DFT results

Formula; Space group; Case; Method; Remark; V/N [Å3/atom]; lab value
BrCl5Cs2Pb; I4mm; -; DFT-r2SCAN; -; 34; -
Be2P2Sr; I4/mmm; -; DFT-HSE06; -; 17; -
LiNbOsPb; F-43m; -; MS2; -; 16; -
GaMoNi; I4mm; -; DFT (LDA); -; 13; -
S6SeSn4Te; Cm; -; HSE06+D3(BJ); -; 24; -
Al2BiInP2; P3m1; -; DFT-PBEsol; -; 25; -
ordered Si0.5Ge0.5O2; P1; -; DFT-HSE06; -; 14; -
AlCOSc; R-3m; -; DFT-r2SCAN; -; 12; volume 11.55 Å³/atom (293 K, diffraction)
CaLiBi; I4/mmm; -; DFT-r2SCAN; -; 28; -
cadmium diarsenide; I4122; -3% biaxial strain in the (110) plane; DFT-HSE06; -; 24; -
Ba2LaO6Ru; R-3; -1% uniaxial strain along [0001]; DFT-r2SCAN; not the ground state; 16; unstrained Ba2LaO6Ru (P-1): volume 15.59 Å³/atom (diffraction)
RhW3; Pm-3n; -; DFT-HSE06; -; 15; -
zirconium monotelluride; P-6m2; -; AM05; -; 23; volume 23.68 Å³/atom (diffraction)
ordered Bi2S2.5Te0.5; C2/m; -; HSE03; -; 32; -
Ca3SbBrCl2; P4/mmm; -; DFT-PBEsol; -; 30; -
TiTaPdAl3; Amm2; -; r2SCAN+D3(BJ)-ATM; -; 15; -